DFT results

- Cs2SrPbBi2 (space group P-4m2): PBEsol+D3 cell volume per atom 44.7 Å³ per atom
- L10 IrMn (space group P4/mmm): PET-OMat-S (machine-learned potential) cell volume per atom 13.3 Å³ per atom [lab value: volume 13.53 Å³/atom (diffraction)]